Computed values

compound & space group & system & measured & theory & remark & result \\
\hline
ordered Mg$_{0.4}$Zn$_{0.6}$Te & R3m, no. 160 & - & - & r2SCAN+D3(BJ) & doubtful: it includes the strain energy of another functional's geometry & heat of formation -0.7 eV/atom \\
wurtzite-derived ZnSiN$_{2}$ & - & +3.6% shear strain between [001] and [100] & - & DFT (PBEsol) & without LO-TO splitting & highest Γ-point phonon frequency 922 1/cm \\
VRuCoSi$_{3}$ & R3m, no. 160 & at 12 GPa & - & TM & - & volume 13 Å³/atom \\
ilmenite LiNbO$_{3}$ & - & +4.5% shear strain between [1-100] and [11-20] & unstrained LiNbO3 (R-3): highest zone-centre phonon = 738 cm⁻¹ (powder, Raman scattering) & DFT (PBEsol) & without LO-TO splitting & highest Γ-point phonon frequency 775 1/cm \\
Ba$_{2}$SrMgS$_{4}$ & Cmmm, no. 65 & - & - & HSE06 hybrid DFT & - & calculated band gap 3.1 eV \\
CsK4CuO2Se & P4/mmm & - & - & mBEEF & doubtful & m$_{h}$* (harmonic average over directions) 3.974 m₀ \\
Rh2AgZn3 & Cmmm & - & - & r2SCAN meta-GGA & - & volume 14 Å³/atom \\
Nb$_{3}$Te$_{2}$ & I4/mmm, no. 139 & -2% biaxial strain in the (001) plane & - & r2SCAN+D3(BJ) & - & ε$_{⊥}$ (normal to the (001) plane) 1.342 % \\